According to hybrid DFT (HSE06), a Sc2IrPt(110) slab (space group P4/mmm) (4.5 Å film) has a calculated VBM–CBM gap of 0.00 eV.

According to r²SCAN+D3(BJ)-ATM+SOC, the (101) surface of Nb2Pt (space group I4/mcm) (6.0 Å film) has a calculated VBM–CBM gap of 0.00 eV. Experimentally, bulk Nb2Pt (P42/mnm) has a band gap of 0 eV (a metal, no gap).

According to hybrid DFT (HSE06), the (110) surface of K2Li2SnTe4 (space group Fmm2) (4.3 Å film) has a calculated VBM–CBM gap of 2.30 eV.

According to HSEsol, La2PbI2 (space group R-3m) (remark: doubtful: the run may have ended in a false, metastable or unconverged electronic or spin state) has a calculated VBM–CBM gap of 0.54 eV.

At the hybrid DFT (HSE06) level, Sr2PtI (space group P21/m) shows a calculated VBM–CBM gap of 0.00 eV.

At the hybrid DFT (HSE06) level, hafnium disulfide (space group Fd-3m) shows a calculated VBM–CBM gap of 1.08 eV. As measured, HfS2 (CdI2-type layered hexagonal, P-3m1) has a band gap of 2.01 eV (single crystal, 300 K, optical absorption).

According to N12, an ordered AlP0.2Sb0.8(11-20) slab (space group R3m) (4.3 Å film) has a calculated VBM–CBM gap of 1.62 eV.

According to TASK, the (010) surface of CaLaAgTe3 (space group P21/m) (8.7 Å film) has a calculated VBM–CBM gap of 2.00 eV.

At the DFT (r2SCAN) level, ordered ZrNb1.5Ta0.5Ge2 (space group Pm) shows a calculated VBM–CBM gap of 0.00 eV.

According to HSEsol, a CaTaNO2(100) slab (space group I4/mcm) (8.1 Å film) has a calculated VBM–CBM gap of 2.78 eV. In the lab, bulk CaTaNO2 (Pnma) shows an optical gap of 2.4 eV (powder, diffuse reflectance onset).

According to hybrid DFT (HSE06), a thin film exposing the (101) face of Sr2Ag (about 10 Å thick, with La for the outermost Sr) has a calculated VBM–CBM gap of 0.00 eV.

At the HSE12s level, an AuBiTe(001) slab (space group P213) (13.8 Å film) shows a calculated VBM–CBM gap of 0.00 eV.

At the DFT-PBEsol level, a BaGaSnH(11-20) slab (space group P3m1) (6.8 Å film) (remark: doubtful: the cells may differ in a second way, such as a distortion that only some of them made, so their differences needn't come from the stated change) shows a calculated VBM–CBM gap of 0.00 eV.

According to hybrid DFT (HSE06), ordered K0.5Na2.5As (space group Immm) has a calculated VBM–CBM gap of 0.28 eV.

According to GW (G₀W₀@r²SCAN), Al4PN3 (space group Pm-3m) has a calculated VBM–CBM gap of 1.89 eV.

According to DFT-PBEsol, strontium metasilicate (space group Pna21) has a calculated VBM–CBM gap of 4.47 eV.